tetragonal Mn-Fe-Al-Pb compound Mn<sub>4</sub>Fe<sub>2</sub>AlPb (I4/mmm, tetragonal) by DFT-HSE06 (remark: doubtful) → θ<sub>D</sub> from elastic constants 340.1 K
orthorhombic barium metal (Cmcm, orthorhombic) by DFT-HSE06 → mean atomic volume 67.7 Å³/atom; vs expt.: Ba (Im-3m): volume 62.50 Å³/atom (5 K, diffraction)
tetragonal Fe-Cu compound Fe<sub>2</sub>Cu<sub>3</sub> (I4/mmm, tetragonal) by DFT-PBEsol → bulk modulus K 171 GPa
Si3C2Ge (I-4m2), +1.5% biaxial strain in the (100) plane by PET-MAD-S 1.6 (machine-learned potential) → strain energy per atom 5.778 meV per atom, average in-plane stress (tensile positive) 4.622 GPa
trigonal ordered Ga<sub>0.25</sub>Al<sub>0.75</sub>N (P3m1, trigonal), ε_[0001] = -0.75%, uniaxial by CHGNet 0.3.0 (machine-learned potential) → strain energy per atom 0.395 meV per atom, stress along the uniaxial loading direction (positive for tension) -1.499 GPa
cubic Ca-Ag-La compound CaAg<sub>2</sub>La (Fm-3m, cubic) by LDA (VWN) → density of states N(E) averaged over approximately E<sub>F</sub> ± 0.2 eV 0.813 states/eV per atom, average Fermi velocity 4.031 10⁵ m/s
WO3 (P-421m), -2.25% biaxial strain in the (100) plane by vdW-DF-C09 (remark: doubtful: the cells may differ in a second way, such as a distortion that only some of them made, so their differences needn't come from the stated change) → strain energy per atom -5.545 meV per atom
MgSc2GeN4 (I-42m) by DFT-HSE06 → theoretical band gap 3.96 eV
trigonal Cu<sub>2</sub>HfAs<sub>2</sub> (copper hafnium arsenide) (P-3m1, trigonal) by HSE12s → theoretical band gap 0.00 eV
tetragonal Rh-Ni-Al compound RhNiAl<sub>2</sub> (P4/mmm, tetragonal) by DFT-HSE06 → density of states N(E) averaged over approximately E<sub>F</sub> ± 0.2 eV 0.291 states/eV per atom, average Fermi velocity 6.063 10⁵ m/s
La2BiAs (R-3m) by PET-OMAD-S (machine-learned potential) (remark: without LO-TO splitting) → maximum zone-center phonon frequency (no LO-TO splitting) 124 cm^-1
rhombohedral Rb<sub>4</sub>HgP<sub>2</sub> (rubidium mercury phosphide) (R-3m, rhombohedral) by DFT-PBEsol → conduction-band effective mass 0.28 mₑ
orthorhombic Cu1 P1 S1 (Pnma, orthorhombic) by PET-MAD-S 1.6 (machine-learned potential) → average lattice thermal conductivity at 300 K 9.098 W/(m·K), isotropic average of the lattice thermal conductivity tensor at 300 K in the absence of isotopic disorder 9.164 W/(m·K)
monoclinic ordered Hg<sub>0.5</sub>Zn<sub>0.5</sub>S<sub>0.25</sub>Te<sub>0.75</sub> (Pm, monoclinic) by WC → theoretical band gap 0.00 eV
tetragonal BaVNiSb<sub>2</sub> (barium vanadium nickel antimonide) (I-4m2, tetragonal) by vdW-DF → net magnetization 0.25 μB per atom
orthorhombic ordered W<sub>0.75</sub>Mo<sub>0.25</sub> (Cmmm, orthorhombic), at the lattice parameters of W<sub>3</sub>Cr by HISS → theoretical band gap 0.00 eV